{"formula": "ordered W0.5Mo0.5S1.5Se0.5", "sg": "P3m1, trigonal", "case": "V_{W}^{×}, 24-atom cell, from the pure elements", "xc": "rVV10", "remark": "doubtful: it includes the strain energy of another functional's geometry", "formation energy [eV]": 5.5}
{"formula": "MoCoSi", "sg": "F-43m, cubic", "case": "Si_{Mo}^{×}, 24-atom cell", "xc": "revPBE", "remark": "doubtful", "density of states within about 0.4 eV of the Fermi level [states/eV per atom]": 0.881}
{"formula": "In2AlAs3", "sg": "P3m1", "case": "(11-20) surface, 6.3 Å film", "xc": "DFT (PBEsol)", "surface energy [J/m2]": 0.6}
{"formula": "CdI2", "sg": "R-3m, rhombohedral", "experiment": "CdI2 (P63mc): smallest direct gap = 3.8 eV (at an unstated temperature, by optical reflectivity, on a single crystal)", "xc": "r²SCAN+rVV10", "calculated smallest direct gap [eV]": 2.810}
{"formula": "Al3P2As", "sg": "P3m1", "case": "(11-20) surface, 9.9 Å film", "xc": "DFT (PBE)", "mean distance to the nearest neighbour [Å]": 2.376, "distance between the film's outermost nuclei [Å]": 8.578, "shortest distance between two atoms [Å]": 2.330}
{"formula": "AgTe2Se", "sg": "I4/mmm, tetragonal", "xc": "DFT (PBE)", "volume [Å³/atom]": 26}
{"formula": "(0001) 4H-Ge surface", "case": "6.7 Å film, hydrogen-capped", "xc": "DFT (PBE)", "ionization potential [eV]": 4.7}
{"formula": "Si2COS", "sg": "Cc, monoclinic", "xc": "GW (G0W0@PBE)", "calculated band gap [eV]": 4.0}
{"formula": "(100) Ruddlesden–Popper KLaTiO4 surface", "case": "5.7 Å film", "xc": "DFT (PBEsol)", "surface energy [J/m2]": 0.9}
{"formula": "(10-10) CoNi surface", "sg": "R-3m, rhombohedral", "case": "5.6 Å film", "xc": "DFT (PBEsol)", "remark": "doubtful", "magnetic moment [μB/atom]": 1.2}
{"formula": "ordered Sn0.5Ge1.5SiN4", "sg": "Pm, monoclinic", "case": "V_{Ge}^{×} (site 3 of 3), 28-atom cell", "xc": "DFT (PBE)", "mean outward shift of the defect site's first shell of neighbours [Å]": -0.058, "largest shift of a host atom [Å]": 0.336}
{"formula": "CoNiRuSi6", "sg": "Imm2, orthorhombic", "xc": "PET-OMat-S (machine-learned potential)", "shear modulus (Hill average) [GPa]": 43.61, "Young's modulus (Hill average) [GPa]": 120.1, "highest zone-centre vibration of the computed cell [cm⁻¹]": 363.4}
{"formula": "wurtzite ZnSe", "sg": "P63mc", "case": "(10-10) surface, 10.3 Å film", "experiment": "bulk ZnSe (wurtzite, P63mc): band gap = 2.8 eV (300 K, direct)", "xc": "HSE06@PBE", "calculated band gap [eV]": 2.7}
{"formula": "MnCo2Si", "case": "thin film exposing the (110) face, about 8 Å thick, with Rh for the outermost Co", "xc": "optB86b-vdW", "density of states within about 0.2 eV of the Fermi level [states/eV per atom]": 0.554, "spin polarisation near the Fermi level [%]": 10.33, "largest spin moment on one atom [μB]": 3.556}
{"formula": "Cu2O", "sg": "Cmme, orthorhombic", "case": "under +2.4% of biaxial strain in the (110) plane", "experiment": "unstrained Cu2O (phase not stated): band gap = 2.1 eV (direct, formed by oxidation in air at 1000-1030 C)", "xc": "DFT-LDA", "calculated widest gap near the Fermi level [eV]": 0.270, "calculated gap between filled and empty levels [eV]": 0.270}
{"formula": "(110) chalcopyrite ZnGeP2 surface", "case": "7.7 Å film", "experiment": "bulk ZnGeP2 (chalcopyrite, I-42d): smallest direct gap = 2.37 eV (298 K)", "xc": "PBE0@PBE", "calculated smallest direct gap [eV]": 2.461}
{"formula": "tetragonal WSi2", "sg": "I4/mmm", "case": "(100) surface, 4.8 Å film", "xc": "optB88-vdW", "remark": "doubtful: it includes the strain energy of another functional's geometry", "surface energy [J/m2]": 2.7}
{"formula": "VRe2TaO8", "sg": "Cmmm, orthorhombic", "xc": "DFT (PBE)", "density of states within about 0.4 eV of the Fermi level [states/eV per atom]": 0.415, "spin polarisation near the Fermi level [%]": 10.77, "largest spin moment on one atom [μB]": 1.169}
{"formula": "(10-10) Fe2P-type Pt2Ge surface", "sg": "P-62m, hexagonal", "case": "5.9 Å film", "xc": "DFT (PBE)", "density of states within about 0.2 eV of the Fermi level [states/eV per atom]": 0.485}
{"formula": "Fe4Ni3PdB8", "sg": "Cm, monoclinic", "xc": "DFT (PBE)", "remark": "doubtful", "density of states within about 0.4 eV of the Fermi level [states/eV per atom]": 0.464}
{"formula": "LiScS2", "sg": "P3m1, trigonal", "case": "Cl_{S} (site 6 of 6), 1 in 18", "xc": "DFT (PBE)", "remark": "doubtful: the moment doesn't fit the electron count, so bands are partly filled on this k-mesh", "net spin moment of the cell [μB]": 0.759, "largest spin moment on one atom [μB]": 0.124}
{"formula": "Li2Pd3SN8", "sg": "R-3m, rhombohedral", "xc": "RPBE", "remark": "doubtful: it includes the strain energy of another functional's geometry", "formation energy [eV/atom]": 1.0}
{"formula": "CrNbC2", "case": "(11-20) film, about 7 Å thick (on the ordered crystal's own axes), with Hf for the outermost Cr", "xc": "DFT (PBE)", "remark": "doubtful", "density of states within about 0.2 eV of the Fermi level [states/eV per atom]": 0.559}
{"formula": "CsCl-type CsBr", "experiment": "a = 4.29 Å (CsCl type (B2), 298 K), density = 4.46 g/cm³ (single crystal, 298 K)", "xc": "DFT (PBE)", "lattice constant a [Å]": 4.392, "density [g/cm³]": 4.171, "mean distance to the nearest neighbour [Å]": 3.804, "mean distance from Cs to its 8 nearest neighbours [Å]": 3.804}
{"formula": "(100) Pb2Si3C5 surface", "sg": "C2, monoclinic", "case": "15.0 Å film", "xc": "HSE06@PBE", "electron affinity [eV]": 3.0}
{"formula": "Ni2CuTe4", "sg": "Fd-3m, cubic", "xc": "DFT (PBE)", "remark": "doubtful: it includes the strain energy of another functional's geometry", "formation energy [eV/atom]": -0.2}
{"formula": "rock-salt NbC", "sg": "Fm-3m", "case": "(110) surface, 12.6 Å film", "xc": "RPBE", "density of states within about 0.2 eV of the Fermi level [states/eV per atom]": 0.442}
{"formula": "HfSn2GeO8", "sg": "P-1", "xc": "DFT-LDA", "hole mass (harmonic mean over directions) [m_e]": 1.534, "energy of mixing from HfSn3O8 and HfGe3O8 in the C2/m structure [meV/atom]": 15.43}
{"formula": "NbSb2", "sg": "C2/m", "case": "(010) surface, 5.4 Å film", "xc": "PET-OMAD-S (machine-learned potential)", "surface energy [J/m2]": 1.3}
{"formula": "Bi3AlO6", "sg": "R3, rhombohedral", "case": "Ge_{Bi} (site 3 of 3), 1 in 9", "xc": "DFT (PBE)", "substitution energy [eV]": 1.0}
{"formula": "Li2CSe3", "sg": "P6_3/mcm, hexagonal", "case": "B_{C}, 25% B", "xc": "AM05", "remark": "doubtful", "density of states within about 0.4 eV of the Fermi level [states/eV per atom]": 0.238}
{"formula": "BaGa2Au3", "sg": "P-3m1, trigonal", "xc": "AM05", "density of states within about 0.4 eV of the Fermi level [states/eV per atom]": 0.415}